PET-OMAD-S (machine-learned potential) run on ZnSc₂In (space group Cmcm) finished: E_form = -0.44 eV atom⁻¹
HSE06+BSE run on MgZrN2 (space group R-3m) finished: n_BSE(589 nm) = 3.139
AM05 run on ordered MgHf₀.₅Zr₁.₅In₃ (space group I4mm), at 4.5 GPa finished: mean density of states in a window of roughly ±0.4 eV centred on EF = 0.547 states/eV per atom
DFT-PBEsol run on SrPb₂Te₃ (space group P3̄m1) finished: C13 = 32.93 GPa, C33 = 60.59 GPa, C44 = 38.32 GPa, Poisson's ratio (Voigt–Reuss–Hill average) = 0.262, longitudinal wave velocity of the polycrystalline aggregate = 3.201 km/s, transverse elastic wave velocity in the polycrystal = 1.818 km/s
DFT-HSE06 run on NaInSnF₆ (space group P312), biaxial ε∥ = +1%, (0001) plane finished: softest optical mode frequency at q = 0 (negative if unstable) = 47.22 cm⁻¹
vdW-DF-cx run on Ru₂Pt (space group P6₃/mmc) finished: mean density of states in a window of roughly ±0.2 eV centred on EF = 1.159 states/eV per atom
DFT-HSE06 run on ordered Ti₂In₀.₅Al₀.₅ (space group P6̄m2) finished: mean density of states in a window of roughly ±0.2 eV centred on EF = 0.707 states/eV per atom
DFT-HSE06 run on AgTlTe (space group Pnma), biaxial ε∥ = +0.8%, (001) plane finished: cell parameter a = 8.823 Å, cell length b = 4.951 Å, cell length c = 7.936 Å, volumetric mass density = 8.427 g/cc, mean nearest-neighbour (NN) spacing = 3.017 Å, shortest Te–neighbor distance in the first coordination shell = 2.827 Å [experiment: AgTlTe (Pnma): a = 8.754, b = 4.854, c = 7.75 Å (diffraction, on the paper's own axes)]
DFT-PBEsol run on TiCu₃Al₂ (space group P4/mmm) finished: mean density of states in a window of roughly ±0.2 eV centred on EF = 0.415 states/eV per atom, spin polarisation near the Fermi level = -2.53 %, largest atomic spin magnetic moment = 0.570 μB
PET-OMAD-S (machine-learned potential) run on ordered NaCl₀.₅Br₀.₅ (space group P4̄m2) finished: maximum zone-centre phonon frequency ω_max of the modelled cell = 197.2 cm⁻¹
rev-vdW-DF2 run on Hf₃Se₃S₂Te (space group P1) finished: cell volume per atom = 25.6 Å³ per atom
evGW0@PBEsol run on ordered Mg₀.₈Hg₀.₂S (space group R3m) finished: computed band-gap energy = 2.34 eV
MS1 run on Ti₃MoSi₂ (space group Cmmm) finished: mean density of states in a window of roughly ±0.2 eV centred on EF = 0.801 states/eV per atom
DFT-HSE06 run on Ba₃Lu₄O₉ (space group R3), +1.5% shear, axes [11̄00] and [0001] finished: computed lowest direct band-gap energy E_dir = 4.999 eV [experiment: unstrained Ba3Lu4O9 (R3): band gap = 5.64 eV (powder, diffuse reflectance)]
DFT-r2SCAN run on ScAgGa (space group P-6m2), +1.5% uniaxial strain along [1-100], other dimensions held (remark: without LO-TO splitting) finished: highest Γ-point phonon frequency = 206 cm⁻¹
DFT-r2SCAN run on KLiCu2Br4 (space group I222), -0.5% uniaxial strain along [010] finished: cell volume per atom = 27.8 Å³ per atom
DFT (LDA) run on ordered ScSi₀.₅Ge₀.₅ (space group Amm2) finished: computed band-gap energy = 0.00 eV
DFT-r2SCAN run on SrPdH6 (space group R-3m), on the lattice of SrNiH6 finished: softest optical mode frequency at q = 0 (negative if unstable) = 112.1 cm⁻¹, average high-frequency dielectric constant = 5.457, long-wavelength refractive index n∞ averaged over polarisation directions = 2.336, extraordinary minus ordinary refractive index = 0.035
DFT-r2SCAN run on BaLaNb₂O₆ (space group P4/mmm) finished: mean density of states in a window of roughly ±0.2 eV centred on EF = 0.363 states/eV per atom
SOGGA11-X run on Au3CuCl4 (space group I-42m) finished: computed band-gap energy = 2.87 eV
SCAN+rVV10 run on LiHf₄InC₂ (space group P6̄m2) finished: mean density of states in a window of roughly ±0.2 eV centred on EF = 0.502 states/eV per atom
DFT-HSE06 run on ordered Ga₀.₅Al₀.₅P₀.₅As₀.₅ (space group R3m), -3% strain along [0001], no Poisson relaxation finished: softest optical mode frequency at q = 0 (negative if unstable) = 76.25 cm⁻¹
Stillinger-Weber (force field) run on Hg4Zn2S3Se3 (space group P3m1), -1.5% biaxial strain in the (0001) plane finished: softest optical mode frequency at q = 0 (negative if unstable) = 26.92 cm⁻¹
AM05 run on Hf2SeS (space group Imma) finished: mean density of states in a window of roughly ±0.2 eV centred on EF = 0.380 states/eV per atom